First-principles data

With G0W0 with spin-orbit coupling, we obtain for the lead selenide PbSe [Cmcm, orthorhombic] a calculated energy gap of 1.0 eV. In experiments on PbSe (cubic, Fm-3m), the band gap is 0.28 eV.

Calculations on the lutetium tantalum oxide LuTaO4 [Pbcn, orthorhombic] with r2SCAN+rVV10 yield a calculated energy gap of 4.8 eV.

With G0W0 with spin-orbit coupling, we obtain for the lanthanum magnesium telluride La2MgTe4 [I-42d, tetragonal] a calculated energy gap of 1.6 eV.

Calculations on Cd2SnGeN4 [Pmn2_1, orthorhombic] with r2SCAN meta-GGA yield a calculated energy gap of 0.2 eV.

Calculations on the potassium aluminum telluride KAlTe2 [I4/mcm, tetragonal] (start: r²SCAN) with GW (G0W0 from r2SCAN) yield a calculated energy gap of 3.1 eV.

Calculations on Sr3HgGa8(SeO3)16 [P1, triclinic] with HSEsol yield a calculated energy gap of 4.0 eV.

With r2SCAN meta-GGA, we obtain for TlIn7(AsF6)8 [R-3, rhombohedral] a calculated energy gap of 3.9 eV.

With HSE06 hybrid DFT, we obtain for O3-NaRhO2 a calculated energy gap of 3.2 eV. Experiment gives it a band gap of 1.8 eV (298 K, UV-vis diffuse reflectance).